First-principles data

HSE06 gives La substituting for Ba in BaPt2Zn2 (I4/mmm) (1 in 5) a substitution energy of -0.94 eV.
LDA predicts that ordered Ta<sub>1.5</sub>Nb<sub>0.5</sub>VC<sub>3</sub> (P4mm, no. 99) has a density of states within about 0.4 eV of the Fermi level of 0.452 states/eV per atom.
r2SCAN gives ZrNbMn<sub>2</sub> (Fm-3m, no. 225) a volume of 15.1 Å³ per atom.
r2SCAN predicts that Ga substituting for Al in MgAl2Se4 (P-42m) (1 in 8) has a substitution energy of 0.82 eV.
r2SCAN gives a (100)-oriented surface of ScInCrF<sub>6</sub> (C2, no. 5) (5.8 Å thick film) a largest spin moment on one atom of 3.235 μB.
PBEsol+DMFT predicts that CaCoMnGe2 (I-4m2) has a largest lasting moment of a d shell in the paramagnet of 2.289 μB and a largest instantaneous moment of a d shell of 2.804 μB.
r2SCAN gives As at the Si position in WMn<sub>2</sub>Si (P4/mmm, no. 123) (substitution level 1/8) (remark: doubtful) a substitution energy of 1.44 eV.
HSE06 gives a (010)-oriented surface of V<sub>5</sub>Si (Cmmm, no. 65) (18.3 Å thick film) (remark: doubtful: it includes the strain energy of another functional's geometry) a surface energy of 3.18 J/m².
PBEsol gives ordered Ga<sub>1.5</sub>Al<sub>1.5</sub>N<sub>2</sub>P (P-4m2, no. 115) a computed widest gap near the Fermi level of 0.323 eV and a computed gap between filled and empty levels of 0.323 eV.
PBEsol gives the (11-20) surface of Li3SmBi2 (P-3m1) (4.7 Å film) a surface energy of 0.61 J/m².
r2SCAN predicts that a (010)-oriented surface of PtAuAg<sub>2</sub> (C2/m, no. 12) (8.5 Å thick film) has a surface energy of 1.29 J/m².
PBEsol gives Fe<sub>3</sub>Pd<sub>2</sub>Pt<sub>2</sub>Ni<sub>2</sub> (Cm, no. 8) a density of states within about 0.4 eV of the Fermi level of 0.941 states/eV per atom, a spin polarisation near the Fermi level of -40.35 %, a largest spin moment on one atom of 3.015 μB and an energy of mixing from Fe3Pt4Ni2 and Fe3Pd4Ni2 in the C2/m structure of -5.784 meV/atom.
HSE06 predicts that Zr<sub>4</sub>CN (I4<sub>1</sub>md, no. 109) has a density of states within about 0.4 eV of the Fermi level of 0.433 states/eV per atom.
PBEsol predicts that Ag<sub>2</sub>BiO<sub>3</sub> (Pc, no. 7) has a lattice constant a of 6.041 Å, a lattice constant b of 6.246 Å, a lattice constant c of 11.29 Å, a density of 8.722 g/cm³, a mean distance to the nearest neighbour of 2.130 Å and a β of the conventional cell of 122.3 °. As measured, Ag2BiO3 (Pc) has a = 5.955, b = 6.31 Å (diffraction, on the paper's own axes).
r2SCAN gives a (001)-oriented surface of Zr<sub>5</sub>Se<sub>4</sub> (I4/m, no. 87) (3.6 Å thick film) a mean distance to the nearest neighbour of 2.666 Å, a distance between the film's outermost nuclei of 2.732 Å and a shortest distance between two atoms of 2.645 Å.
r²SCAN+rVV10 predicts that a free-standing 2D crystal of ordered W<sub>0.5</sub>Mo<sub>0.5</sub>S<sub>1.5</sub>Te<sub>0.5</sub> (Pm, no. 6) (1-layer slab) (remark: doubtful) has an ionization energy of 5.14 eV.